Calculated properties

Formula & Symmetry & Case & Functional & Remark & Theoretical band-gap energy [eV] & observed \\
\hline
In3Y4BN8 & P3m1 & at 5 GPa & BLYP & - & 0.34 & - \\
HfCrRuAl & F-43m & - & r²SCANh & - & 0.67 & - \\
Ga$_{8}$As$_{7}$Sb & R3 & with the lattice vectors of In$_{8}$As$_{7}$Sb & HSE06 & doubtful: the k-points may have missed a band edge, or a crossing of bands & 0.30 & - \\
NbAu2 & P6/mmm & -1.5% biaxial strain in the (11-20) plane & r2SCAN & - & 0.00 & - \\
GaY$_{3}$O$_{6}$ & Cmc2$_{1}$ & - & mBJ & - & 5.96 & band gap 5.49 eV (powder, UV-visible absorption) \\
AlScMgTe$_{4}$ & I-4 & - & r²SCANh & - & 2.23 & - \\
CsCr5Te8 & C2/m & at 0.5 GPa & PBEsol & - & 0.00 & - \\
C$_{28}$H$_{26}$N$_{4}$S$_{4}$ & P-1 & at p = 3 GPa & ωB97X & - & 4.46 & - \\
RbCs$_{2}$AsF$_{6}$ & Fm-3m & (110) plane strained biaxially by +1.2% & r2SCAN & - & 4.85 & - \\
ZrPdSi & Pnma & +4.5% biaxial strain in the (001) plane, other dimensions held & HSE06 & - & 0.00 & - \\
SrBPO$_{5}$ (strontium borophosphate) & P3$_{2}$21 & with the lattice vectors of BaBPO$_{5}$ & mBEEF & - & 6.07 & - \\
Xe (xenon) & Fm-3m & at p = 4 GPa & GW (G₀W₀@HSE06) & - & 9.25 & Xe (solid, Fm-3m) at ambient pressure: band gap 9.3 eV (55 K) \\
ZnMg$_{2}$S$_{2}$Te & Cmc2$_{1}$ & - & CAM-B3LYP & - & 6.17 & - \\
Mo$_{2}$NbS$_{4}$ & C2/m & - & HSE06 & - & 0.00 & - \\
Ag$_{2}$Hg$_{7}$ & P-31m & with the lattice vectors of Au$_{7}$Ag$_{2}$ & BEEF-vdW & - & 0.00 & - \\
Al$_{3}$GaBP$_{5}$ & R3m & - & r2SCAN & - & 1.29 & - \\
Hg8SeTe7 & Pmm2 & +2.4% biaxial strain in the (001) plane & HSEsol & - & 0.00 & - \\
C$_{22}$H$_{15}$I$_{2}$O$_{6}$P & P1 & - & DD-RSH-CAM & - & 5.19 & - \\
WCu5 & P-62m & - & LDA & - & 0.00 & - \\
SrO$_{2}$ (strontium peroxide) & I4/mmm & at p = 9 GPa & HSE06 & - & 4.53 & - \\
InCrO$_{4}$ & P-3m1 & - & SCAN & - & 2.62 & - \\
Sn$_{3}$Pb$_{4}$Te$_{7}$ & R3m & biaxially strained by -3.6% in the (0001) plane, cell otherwise fixed & r2SCAN & doubtful: the gap is so narrow that the bands may be crossed or inverted & 0.03 & - \\
UCu2Sn2 & P4/nmm & - & HSE12s & - & 0.00 & - \\
Hf2SnSSe5 & P3m1 & +2% biaxial strain in the (0001) plane & r²SCAN0 & - & 2.10 & - \\
TaMg$_{2}$S$_{3}$ & P-3m1 & - & HSE06 & - & 0.00 & - \\
TaCa$_{2}$ScO$_{6}$ & P4/mmm & - & PBEsol & - & 1.94 & - \\
Mn$_{2}$BaPAs & I4mm & - & PBEsol & - & 0.00 & - \\
HfTe & P6$_{3}$/mmc & - & HSE06 & - & 0.00 & - \\
ε-indium monoselenide & - & +3.6% [11-20] uniaxial strain & GW (G₀W₀@HSE06) & - & 1.26 & unstrained InSe (P-6m2): band gap 1.31 eV (4 K, near-band-edge photoluminescence peak) \\
stannite Cu2HgSnSe4 & I-42m & +2.4% biaxial strain in the (001) plane & PBEsol & - & 0.00 & unstrained Cu2HgSnSe4 (tetragonal, I-42m): band gap 0.17 eV \\
C$_{4}$Cl$_{3}$CoO$_{4}$Sn & R3 & - & r²SCAN+D3(BJ) & - & 3.16 & - \\
orthorhombic iron ditelluride & - & - & HSE06 & - & 1.10 & band gap 0.35 eV (electrical transport) \\